BaIrP(0 0 1) surface in Cmce, 15.4 Å thick film
functional: GGA-PBEsol
work function: 4.0 eV

Nb₃Ga₂C in P4₁32, vanadium replacing Nb, sublattice concentration 1/12
functional: rVV10
computed gap between filled and empty levels: 0.000 eV

MoNiCu₂(1 1 0) surface in P4mm, 7.3 Å thick film
functional: r²SCAN
work function: 4.4 eV

UB₂O₆ in C2
functional: r2SCAN+D3(BJ)
lattice constant a: 10.30 Å
lattice constant b: 4.180 Å
lattice constant c: 5.595 Å
density: 5.177 g/cm³
mean distance to the nearest neighbour: 1.486 Å
β of the conventional cell: 108.8 °
experiment: a = 10.461, b = 4.186, c = 5.625 Å (296 K, X-ray diffraction, on the paper's own axes); UB2O6 (C2/c): density 5.1 g/cm³ (calculated from X-ray cell, X-ray diffraction)